Simulation summary

- ordered Hf0.5Zr0.5N (#187): LAK density of states within about 0.4 eV of the Fermi level 0.247 states/eV per atom
- SnSSe (#5), ordered C2 structure: MACE-MPA-0 (machine-learned potential) volume 31.1 Å³ per atom
- tetragonal La2CoO4 (#139): PBE net moment 0.23 μB per atom
- α-cristobalite SiO2 (P41212): SevenNet-l3i5 (machine-learned potential) volume 15.4 Å³ per atom [experimental value: volume = 14.40 Å³/atom (338 K, diffraction)]
- ordered Ge0.8Si0.2 (#12): PBE volume 23.2 Å³ per atom
- CaMnN2 (P63/mmc), +1.5% biaxial strain in the (11-20) plane, other dimensions held: PBE (remark: doubtful) density of states within about 0.2 eV of the Fermi level 0.100 states/eV per atom, spin polarisation near the Fermi level 27.90 %
- CrMoO6, 2D sheet, +1% in-plane biaxial strain: r2SCAN mean electron mass 1.11 electron masses
- zinc-blende cadmium sulfide (#216), (111)-plane biaxial strain: +1.5%: r2SCAN+D3(BJ)-ATM mean electronic relative permittivity 5.502, long-wavelength refractive index (mean over directions) 2.346 [experimental value: unstrained CdS (hawleyite, F-43m): refractive index = 2.5 (at 589 nm); unstrained CdS (zincblende, F-43m): electronic permittivity = 5.27]
- K3Cl2I (P-6m2): PBE volume 36.9 Å³ per atom
- Al3PAsSb (#44): HSE06 calculated smallest direct gap 1.928 eV
- wurtzite AlN (P63mc): HSE06 calculated band gap 5.48 eV [experimental value: band gap = 6.28 eV]
- HfZrMoN3 (#156), (0001)-plane biaxial strain: -2.4%: MACE-MPA-0 (machine-learned potential) volume 11.1 Å³ per atom
- BiIr2NbS8 (#31), (001)-plane biaxial strain: -2%: r2SCAN+D3(BJ) lattice constant a 3.499 Å, lattice constant b 11.81 Å, lattice constant c 11.68 Å, density 6.488 g/cm³, mean distance to the nearest neighbour 2.406 Å, shortest distance from S to its first shell of neighbours 2.312 Å
- delafossite AgTaN2, (11-20)-plane biaxial strain: -0.5%: PBE (remark: doubtful) mean electron mass 0.34 electron masses
- Na4ZrCO6 (#5), biaxially strained by +3% in the (010) plane, cell otherwise fixed: PBE mean distance to the nearest neighbour 1.850 Å, shortest distance from Na to its first shell of neighbours 2.268 Å, longest distance from Na to its first shell of neighbours 2.529 Å
- GaIn2As3 (#156): optB88-vdW volume 28.1 Å³ per atom
- Fe3Co2Pt (#65): MACE-MPA-0 (machine-learned potential) (remark: doubtful: it relaxed to a cell whose proportions differ from the given one's by over 8%; without LO-TO splitting) top optical phonon 267 cm⁻¹
- SnWMoSe6 (#156): r2SCAN+rVV10 (remark: doubtful: it includes the strain energy of another functional's geometry) energy of formation -0.32 eV per atom
- PbSb2O6-type strontium metaantimonate (#162): RPBE mean electron mass 0.42 electron masses
- GeSiSb2Cl2 (Pmm2): optB86b-vdW density of states within about 0.2 eV of the Fermi level 0.387 states/eV per atom
- TaNbO5 (Pm): HSE06@PBE calculated band gap 3.60 eV
- ordered AlP0.25As0.75 (#160), (0001)-plane biaxial strain: +1.5%: PBE0 (remark: doubtful: the k-mesh, or the interpolation on it, may be too coarse) calculated smallest direct gap 3.204 eV
- V3Fe3Ga2C2 (#115): PBE density of states within about 0.2 eV of the Fermi level 0.861 states/eV per atom, spin polarisation near the Fermi level -29.28 %, largest spin moment on one atom 1.741 μB
- Hf2ZrO6 (#164): PBEsol volume 10.6 Å³ per atom
- Li2Mn3GaO8 (#166), P = 16 GPa: PBEsol calculated band gap 0.00 eV
- TaSiCSn (#25), (001)-plane biaxial strain: -2.4%: PET-OMat-S (machine-learned potential) energy relative to the unstrained cell 14.62 meV/atom, mean in-plane stress, positive in tension -5.879 GPa
- InGaO2, sheet: PBE (remark: doubtful) ionization potential 7.31 eV
- GaBAsSb (R3m): PET-OMat-S (machine-learned potential) volume 21.0 Å³ per atom
- Bi2RuFeO6 (R3): r2SCAN largest spin moment on one atom 3.935 μB
- chromium(II) iodide (#4), -3% [100] uniaxial strain, lateral dimensions fixed: PBE+D3(BJ) mean distance to the nearest neighbour 2.708 Å, shortest distance from Cr to its first shell of neighbours 2.708 Å, longest distance from Cr to its first shell of neighbours 2.721 Å
- Zn2NCl (#115): MACE-MPA-0 (machine-learned potential) lowest optical phonon at the zone centre (negative if imaginary) -102.3 cm⁻¹
- ordered Hf0.5Zr0.5O2 (#166): r2SCAN volume 10.8 Å³ per atom